Simulation summary

Task: estimate the PBEsol result for B2 ruthenium aluminide (-3% biaxial strain in the (001) plane).
Answer: ρ 8.317 g/cm3, mean distance to the closest neighbouring atom 2.553 Å, d_min(Al–first shell) 2.553 Å, longest Al–neighbour distance in the first coordination sphere 2.553 Å and out-of-plane strain ε⊥ for the (001) orientation 3.095 %
Experimentally, unstrained RuAl (B2, Pm-3m) has a density of 7.95 g/cm³.

Task: estimate the PBEsol result for rock-salt CaTe (Fm-3m) (+2% biaxial strain in the (001) plane, other dimensions held).
Answer: strain energy Es 7.728 meV atom⁻¹ and mean in-plane stress σ∥ (positive = tensile) 1.899 GPa

Q: What does MS2 give for GaSrGeH (P3m1) (+3% biaxial strain in the (0001) plane)?
A: The cell volume per atom is 19.9 A^3/atom.

Task: estimate the PET-OMAD-S (machine-learned potential) result for ordered Mg0.75Cd0.25Te (Cm).
Answer: ΔHf -0.71 eV per atom

Task: estimate the PBEsol+SOC result for rock salt zirconium nitride.
Answer: electronic DOS in a window of about ±0.4 eV centered on the Fermi energy 0.320 states/eV per atom

Task: estimate the PET-MAD-S 1.6 (machine-learned potential) result for zinc selenide (+1.5% biaxial strain in the (001) plane).
Answer: strain energy Es 2.643 meV atom⁻¹ and mean in-plane stress σ∥ (positive = tensile) 1.191 GPa

Q: What does PBE give for AlBNP (P3m1) (+0.5% uniaxial strain along [11-20])?
A: The directional harmonic mean hole mass ⟨1/mh*⟩⁻¹ is 0.396 m_0, the strain energy Es is 0.284 meV atom⁻¹ and the σ (uniaxial, tension positive) is 1.667 GPa.

Task: estimate the PBEsol result for AlIn2NP2 (Imm2).
Answer: cell volume per atom 19.6 A^3/atom

Q: What does r2SCAN give for ordered Si0.5Ge0.5 (P-3m1) (+1% biaxial strain in the (0001) plane)?
A: The out-of-plane strain ε⊥ for the (0001) orientation is -0.247 %.

Task: estimate the r²SCAN+D3(BJ) result for CdCl2-type cadmium bromide (R-3m).
Answer: calculated band-gap energy 3.40 eV
Experiment gives CdBr2 (R-3m) a band gap of 4.5 eV.

Q: What does PBE0@PBE give for ordered Mg0.5Zn0.5S0.5Se0.5 (P3m1) (-1% biaxial strain in the (0001) plane)?
A: The calculated direct gap Eg,dir is 3.480 eV.

Task: estimate the PBEsol result for half-Heusler SnCoV (F-43m) (remark: doubtful).
Answer: static dielectric constant 47.9

Q: What does r2SCAN give for AlB2-type NbB2 (P6/mmm)?
A: The electronic DOS in a window of about ±0.2 eV centered on the Fermi energy is 0.337 states/eV per atom, the average vF is 8.423 10⁵ m/s, the direction-averaged Drude plasma frequency is 8.658 eV, the in-plane Drude plasma frequency is 8.568 eV, the unscreened plasma frequency along c is 8.835 eV and the orientationally averaged ρλ figure of merit is 6.005 10⁻¹⁶ Ω m².

Q: What does r2SCAN give for Mo2WTa (Fm-3m) (remark: without LO-TO splitting)?
A: The highest Γ-point phonon frequency is 237 cm-1.

Q: What does PW91 give for oldhamite (calcium sulfide) (at 3 GPa)?
A: The calculated band-gap energy is 2.17 eV.
Experiment gives CaS (Fm-3m) at ambient pressure a band gap of 4.4 eV.

Q: What does PBEsol give for copper(I) iodide (Cmcm)?
A: The cell volume per atom is 23.1 A^3/atom.
When CuI (F-43m) is measured, the volume is 29.08 Å³/atom (diffraction).

Q: What does AM05 give for LaTe (Fm-3m) (on the lattice of InTe)?
A: The electronic DOS in a window of about ±0.2 eV centered on the Fermi energy is 0.589 states/eV per atom and the average vF is 7.574 10⁵ m/s.

Q: What does PBEsol give for HfTi2CN2 (I4/mmm)?
A: The elastic stiffness c33 is 641.2 GPa, the elastic stiffness c44 is 178.6 GPa, the direction-averaged Drude plasma frequency is 6.240 eV, the in-plane Drude plasma frequency is 6.081 eV, the unscreened plasma frequency along c is 6.545 eV and the orientationally averaged ρλ figure of merit is 8.383 10⁻¹⁶ Ω m².

Q: What does PET-OMat-S+D3(BJ) (machine-learned potential) give for rock-salt BaS (Fm-3m) (+2.4% biaxial strain in the (001) plane, other dimensions held)?
A: The strain energy Es is 12.41 meV atom⁻¹ and the mean in-plane stress σ∥ (positive = tensile) is 2.375 GPa.

Q: What does LAK give for B1 strontium sulfide (-0.5% uniaxial strain along [001]) (remark: doubtful)?
A: The average electron effective mass is 0.44 m_0.

Task: estimate the revPBE result for TaC2 (P6/mmm) (on the lattice of TaB2).
Answer: calculated band-gap energy 0.00 eV

Task: estimate the LAK result for ordered In0.5Sc0.5N (R3m).
Answer: directional harmonic mean hole mass ⟨1/mh*⟩⁻¹ 0.960 m_0

Task: estimate the WC result for luzonite-type InGa3P4 (P-43m) (remark: doubtful: it includes the strain energy of another functional's geometry).
Answer: excess enthalpy over a mechanical mixture of F-43m InP and F-43m GaP 20.94 meV atom⁻¹

Q: What does PET-OMat-S (machine-learned potential) give for rhombohedral aluminum carbide (R-3m) (at 12 GPa)?
A: The cell volume per atom is 10.9 A^3/atom.
Experiment gives Al4C3 (R-3m) at ambient pressure a volume of 11.42 Å³/atom (diffraction).

Task: estimate the PBEsol result for NaNSiO (R3m).
Answer: cell volume per atom 16.2 A^3/atom

Task: estimate the LDA result for indium arsenide (at 4.5 GPa).
Answer: calculated band-gap energy 0.00 eV
In the lab, InAs (F-43m) at ambient pressure shows a band gap of 0.36 eV.

Q: What does PBEsol give for TiMo2CN2 (P-6m2)?
A: The cell volume per atom is 9.8 A^3/atom.

Q: What does PBEsol give for MoHf2C2N (I4mm)?
A: The lowest q = 0 optical phonon frequency ν_opt (minus sign if imaginary) is 125.9 cm-1.

Q: What does PET-OMAD-S (machine-learned potential) give for ordered MgSe0.5S0.5 (P4/mmm)?
A: The bulk modulus B0 is 69 GPa.

Q: What does TASK give for Ca2AsI (R-3m) (remark: doubtful)?
A: The average electron effective mass is 0.45 m_0.

Q: What does PBEsol give for Nb3HfC4 (Pm-3m)?
A: The isotropic aggregate VP is 7.956 km s⁻¹, the transverse elastic wave velocity in the polycrystal is 4.786 km s⁻¹ and the elastic Debye temperature θD is 702.9 K.

Task: estimate the RPBE result for titanium nitride (-2% uniaxial strain along [111]).
Answer: resistivity–mean free path product in the basal plane 6.231 10⁻¹⁶ Ω m², product of resistivity and electron mean free path along the c direction 5.947 10⁻¹⁶ Ω m², strain energy Es 4.955 meV atom⁻¹ and σ (uniaxial, tension positive) -8.099 GPa